Calculated properties

Q: What does PBE give for Ba₃Ga₃Si₂NbO₁₄ in #150?
A: The theoretical band gap is 3.62 eV.

Q: What does vdW-DF-C09 give for MgZn₂O₃ in #156 (+3% biaxial strain in the (0001) plane, other dimensions held)?
A: The theoretical band gap is 1.21 eV.
In the lab, MgZn2O3 (alloy, P63mc) shows a band gap of 3.99 eV (film, optical transmission).

Q: What does B3LYP give for InAl₅N₆ in #156?
A: The theoretical band gap is 3.11 eV.

Q: What does r2SCAN+rVV10 give for LaZnSbS in #129?
A: The theoretical band gap is 0.00 eV.

Q: What does SCAN give for Co₂Ge (dicobalt germanide) in #62?
A: The theoretical band gap is 0.00 eV.
As measured, Co2Ge (hexagonal, P63/mmc) has a band gap of 0 eV (metallic, no gap).

Task: estimate the LDA result for Ti₂Nb₂VN₅ in #107.
Answer: theoretical band gap 0.00 eV

Task: estimate the rev-vdW-DF2 result for an isolated sheet of TiSnPTe₂.
Answer: theoretical band gap 0.00 eV

Q: What does PBE0 give for BaAg₂SnSe₄ in #23 (+3% uniaxial strain along [001])?
A: The theoretical band gap is 1.43 eV.
In the lab, unstrained BaAg2SnSe4 (orthorhombic, I222) shows a band gap of 1.42 eV.